{"compound": "orthorhombic Mg2MnSe3 (100)", "space_group": "Imm2", "system": "6.3 Å thick film", "method": "optPBE-vdW", "remark": "not the ground state", "largest spin moment on one atom [μB]": 4.283}
{"compound": "Fe", "space_group": "Fm-3m", "system": "(001) surface, 6.8 Å film", "method": "r²SCAN", "remark": "doubtful", "largest spin moment on one atom [μB]": 2.907}
{"compound": "Engel's salt (KMgH9C2O10)", "system": "neutral interstitial O, simulation box of 46 atoms", "method": "MVS", "remark": "doubtful: differences from other cells or methods may come from unequal k-meshes, smearings or other settings", "largest spin moment on one atom [μB]": 1.428}
{"compound": "monoclinic Cl4O2PuRb2", "space_group": "C2/m", "method": "r²SCAN0", "largest spin moment on one atom [μB]": 2.287}
{"compound": "rhombohedral NiO", "space_group": "R-3m", "system": "Re at the Ni position, 1 in every 14 substituted", "method": "GGA-PBEsol", "remark": "doubtful", "largest spin moment on one atom [μB]": 1.403}
{"compound": "monoclinic Cl2CoF2Na2", "space_group": "C2/m", "method": "GGA-PBEsol", "largest spin moment on one atom [μB]": 2.537}
{"compound": "trigonal BaIrO6Sb (11-20)", "space_group": "P312", "system": "8.0 Å thick film", "method": "BLYP", "largest spin moment on one atom [μB]": 0.500}
{"compound": "orthorhombic Br2Cl2CuRb2 (110)", "space_group": "Cmce", "system": "9.8 Å thick film", "method": "GGA-PBEsol", "largest spin moment on one atom [μB]": 0.472}
{"compound": "Cl3Ti", "system": "two-dimensional structure", "method": "HSE", "largest spin moment on one atom [μB]": 0.897}
{"compound": "monoclinic AgP2S6V", "space_group": "P2/c", "system": "two-dimensional structure, 1L nanosheet", "method": "rVV10", "remark": "not the ground state", "largest spin moment on one atom [μB]": 1.712}
{"compound": "VFeSb", "space_group": "P63/mmc", "method": "GGA-PBEsol", "remark": "doubtful", "largest spin moment on one atom [μB]": 0.330}
{"compound": "monoclinic Cl2H8MnN4", "space_group": "C2/m", "method": "GGA-PBEsol", "largest spin moment on one atom [μB]": 4.314}
{"compound": "monoclinic Cu2F6La (010)", "space_group": "C2/m", "system": "8.1 Å thick film", "method": "r²SCAN", "largest spin moment on one atom [μB]": 0.594}
{"compound": "monoclinic MoO6Ta2", "space_group": "C2/m", "method": "HSE", "largest spin moment on one atom [μB]": 2.166}
{"compound": "rhombohedral AlCuF6", "space_group": "R-3", "method": "SOGGA", "largest spin moment on one atom [μB]": 1.107}
{"compound": "YMnC2", "space_group": "P63/mmc", "system": "(11-20) surface, 8.4 Å film", "method": "GGA-PBEsol", "remark": "doubtful: the result may have an error that comes from the set-up or the analysis", "largest spin moment on one atom [μB]": 2.104}
{"compound": "rhombohedral I6Na2U", "space_group": "R-3", "method": "r²SCAN+D3(BJ)", "remark": "doubtful: the run may have ended in a false, metastable or unconverged electronic or spin state", "largest spin moment on one atom [μB]": 2.133}
{"compound": "tetragonal FeGaInSe4", "space_group": "I-4", "method": "HSE", "largest spin moment on one atom [μB]": 3.486}
{"compound": "tetragonal AlFeO6Sr2", "space_group": "P4/mmm", "method": "r²SCAN+rVV10", "largest spin moment on one atom [μB]": 2.870}
{"compound": "InCdTiCl6", "space_group": "P312", "system": "(11-20) surface, 9.9 Å film", "method": "HSEsol", "largest spin moment on one atom [μB]": 0.867}
{"compound": "monoclinic H2NiO5Se", "space_group": "C2/c", "method": "WC", "largest spin moment on one atom [μB]": 1.618}
{"compound": "orthorhombic CuO6Ta2", "space_group": "Immm", "method": "r²SCAN+D3(BJ)-ATM", "largest spin moment on one atom [μB]": 0.677}
{"compound": "Na2IrO4", "space_group": "C2/m", "system": "(001) surface, 10.4 Å film", "method": "HSE", "largest spin moment on one atom [μB]": 0.505}
{"compound": "Cr2Mg2O7", "system": "thin (110)-oriented layer, thickness t ≈ 15 Å (ordered-cell indices), S substitution at the outermost O sites", "method": "r²SCAN", "largest spin moment on one atom [μB]": 1.478}
{"compound": "orthorhombic F4Ir (010)", "space_group": "Fdd2", "system": "16.7 Å thick film", "method": "r²SCAN", "largest spin moment on one atom [μB]": 1.424}
{"compound": "rhombohedral CoMg2O6W", "space_group": "R3", "method": "OFR2", "largest spin moment on one atom [μB]": 2.577}
{"compound": "Sr2CuFeO3S", "space_group": "P4/nmm", "method": "HSE", "largest spin moment on one atom [μB]": 4.025, "experimental value": "ordered moment = 3.42 μB (for Fe, 1.5 K, neutron powder diffraction)"}
{"compound": "CsCrTe2", "space_group": "R3m", "method": "MS-B86bl", "largest spin moment on one atom [μB]": 3.289}
{"compound": "orthorhombic CuMoO4", "space_group": "Cmcm", "method": "HSE03", "largest spin moment on one atom [μB]": 0.764}
{"compound": "monoclinic CeI4Sr", "space_group": "C2/c", "method": "HISS", "largest spin moment on one atom [μB]": 1.133}
{"compound": "tetragonal F3Fe", "space_group": "I4_1/amd", "system": "Zn at the Fe position, 1 in every 8 substituted", "method": "HSE", "largest spin moment on one atom [μB]": 4.356}
{"compound": "cubic Cs2F6RuTl (110)", "space_group": "Fm-3m", "system": "6.5 Å thick film", "method": "r²SCAN+D3(BJ)-ATM", "largest spin moment on one atom [μB]": 0.698}